According to DFT-PBEsol, a neutral v_Mo center in trigonal VMoN₂ (P3̄m1, #164) (calculated in a cell of 36 atoms) has a DOS within ~0.4 eV of EF of 0.440 states/eV per atom.

According to WC, the (110) surface of beta-MoNi₄ (film thickness 8.1 Å) has a DOS within ~0.2 eV of EF of 1.295 states/eV per atom.

According to PBE+D3(BJ), a P_S center (site 3 of 4) in trigonal HfSnS₄ (P3m1, #156) (2.78% P doping) (remark: doubtful: the moment doesn't fit the electron count, so bands are partly filled on this k-mesh) has a total spin magnetic moment of the cell of 0.770 μ_B and a largest on-site spin moment of 0.196 μ_B.

When undoped BaSi2 (Pnma) is measured, the band gap is 1.24 eV (diffuse reflectance). According to LAK, a neutral Si interstitial in orthorhombic BaSi2 (Pnma) (24-atom cell) (remark: doubtful) has a computed maximum bandgap in the neighbourhood of the Fermi energy of 0.217 eV.

According to DFT-PBE, monoclinic Ga₂Te₂S (Cc, #9) has a B0 of 25 GPa.

At the DFT-PBE level, the (112̄0) surface of rhombohedral ordered Ga₀.₅Al₀.₅Sb₀.₂₅As₀.₇₅ (R3m, #160) (film thickness 6.2 Å) shows an electron affinity (EA) of 4.8 eV.

At the DFT-r2SCAN level, the (112̄0) surface of rhombohedral PdHfO₃ (R3̄, #148) (film thickness 8.2 Å) (remark: doubtful: the cells may differ in a second way, such as a distortion that only some of them made, so their differences needn't come from the stated change) shows an electron affinity (EA) of 5.3 eV.

As measured, Ta2O5 (Pmmm) has a volume of 12.73 Å³/atom (diffraction). At the SevenNet-0 (machine-learned potential) level, orthorhombic tantala (Cmmm, #65) shows a volume of 14 Å³/atom.

According to DFT-PBEsol, a C_N center (next to 6 Hf) in hexagonal ordered Hf₀.₅Zr₀.₅N (P6̄m2, #187) (16.7% C doping) has a DOS within ~0.4 eV of EF of 0.263 states/eV per atom.

At the PW91 level, the (0001) surface of hcp germanium (film thickness 5.0 Å) shows a DOS within ~0.2 eV of EF of 0.256 states/eV per atom.

At the DFT-r2SCAN level, an Al_Si center (site 2 of 2) in triclinic ordered Sn₀.₂₅Ge₀.₂₅Si₀.₅O₂ (P1, #1) (sublattice concentration 1/4) shows a ΔE_sub of 2.7 eV.

According to DFT (LDA), monoclinic Al₆PAs₅ (Cm, #8) has a unit-cell parameter a of 20.57 angstrom, a cell parameter along the b axis of 3.964 angstrom and a unit-cell edge length c of 6.858 angstrom.

According to DFT (LDA), the (001) surface of Sc2InN3 (Immm) (14.5 Å film) has an ionization energy of 3.7 eV.

At the rev-vdW-DF2 level, rhombohedral RuIr (R3̄m, #166) (remark: doubtful: it includes the strain energy of another functional's geometry) shows an E_f of 0.0 eV/atom.

According to DFT-PBEsol, a neutral Ag_Te center in rhombohedral AgInSTe (R3m, #160) (28-atom supercell, referenced to the pure elements) has an E_form of 0.9 eV.

At the DFT-PBEsol level, a neutral Si_Ge center in orthorhombic ordered Si₀.₅Ge₀.₅ (Pmma, #51) (calculated in a cell of 32 atoms) shows an avg. 1NN radial relaxation around the defect (+ outward, − inward) of -0.039 angstrom and a maximum host-atom displacement Δr_max of 0.040 angstrom.

At the DFT-r2SCAN level, a slab model of the (111) surface of nickel disilicide (≈9-Å-thick layer) shows a computed bandgap of 0.0 eV.

At the PBE+D3(BJ) level, a Cd_Ga center in tetragonal gallium bismuthide (P4/nmm, #129) (25% Cd doping) shows a DOS within ~0.4 eV of EF of 0.468 states/eV per atom.

At the DFT-PBEsol level, the (10-11) surface of Mn4Cu (R-3m) (4.2 Å film) (remark: doubtful) shows an average distance from each atom to its closest neighbor of 2.112 angstrom, a film thickness t from the outermost nuclear positions of 2.846 angstrom and a shortest interatomic contact of 2.013 angstrom.

According to MACE-MPA-0 (machine-learned potential), a neutral V_Ti center (site 1 of 3) in orthorhombic TaTi₃Si₄ (Pmmm, #47) (32-atom supercell, referenced to the pure elements) has an E_form of 1.4 eV.

According to DFT-HSE06, a Se_Te center (site 2 of 2) in monoclinic ordered Cs₀.₅Rb₀.₅InTe₂ (C2, #5) (sublattice concentration 1/16) has a computed maximum bandgap in the neighbourhood of the Fermi energy of 2.297 eV and a computed energy gap between occupied and unoccupied states of 2.297 eV.

At the PBE0@PBE level, the (101̄0) surface of trigonal PbCa₂F₆ (P3̄m1, #164) (film thickness 13.7 Å) shows a computed minimum vertical band gap of 6.949 eV.

Experiment gives NiO (Fm-3m) an ordered moment of 2 μB (rock salt, for Ni). At the DFT-PBEsol level, NiO (Fm-3m) (remark: doubtful) shows a largest on-site spin moment of 0.919 μ_B.

According to DFT-PBE, a neutral Zn_Cd center in monoclinic ordered Cd₀.₂₅Zn₀.₇₅S₀.₇₅Se₀.₂₅ (Cm, #8) (biaxial ε∥ = +1.6%, (001) plane in the ordered lattice's basis, cell size 32 atoms) has a computed maximum bandgap in the neighbourhood of the Fermi energy of 1.413 eV and a computed energy gap between occupied and unoccupied states of 1.413 eV.

At the DFT-PBE level, a Cu_Co center (4-fold site) in orthorhombic Co₂AlO₄ (Imma, #74) (sublattice concentration 1/8) (remark: doubtful: the moment doesn't fit the electron count, so bands are partly filled on this k-mesh) shows a total spin magnetic moment of the cell of 2.373 μ_B and a largest on-site spin moment of 2.482 μ_B.

According to rVV10, a sheet of TaSTe (R3m) (4 layers) has a DOS within ~0.2 eV of EF of 0.956 states/eV per atom.

At the DFT (LDA) level, the (100) surface of orthorhombic HfSnO₄ (Cmmm, #65) (film thickness 10.3 Å) (remark: doubtful: it includes the strain energy of another functional's geometry) shows a specific surface energy of 1.3 J m-2.

At the DFT-PBEsol level, orthorhombic ordered In₀.₈Ga₀.₂Sb (Imm2, #44) shows a unit-cell parameter a of 4.553 angstrom, a cell parameter along the b axis of 22.70 angstrom, a unit-cell edge length c of 6.400 angstrom, a calculated density of 5.713 g/cm^3, an average distance from each atom to its closest neighbor of 2.747 angstrom and an average distance d_avg from Sb to the 4 nearest atoms of 2.781 angstrom.

At the PBEsol+D3(BJ) level, the (100) surface of orthorhombic ordered Ga₀.₄Al₀.₆P₀.₄As₀.₆ (Imm2, #44) (film thickness 8.0 Å) shows an ionization energy of 5.4 eV.

At the PBE0@PBE level, a neutral Br_Cl center (site 2 of 2) in tetragonal ordered LiCl₀.₈Br₀.₂ (I4/mmm, #139) (calculated in a cell of 50 atoms) shows a computed maximum bandgap in the neighbourhood of the Fermi energy of 7.869 eV and a computed energy gap between occupied and unoccupied states of 7.869 eV.

When CdTe (F-43m) is measured, the volume is 34.01 Å³/atom (diffraction). At the SevenNet-0+D3(BJ) (machine-learned potential) level, wurtzite cadmium telluride (P6₃mc, #186) shows a volume of 35 Å³/atom.

At the DFT-PBEsol level, the (11-20) surface of 3R-CaSi2 (R-3m) (9.5 Å film) shows a specific surface energy of 1.2 J m-2.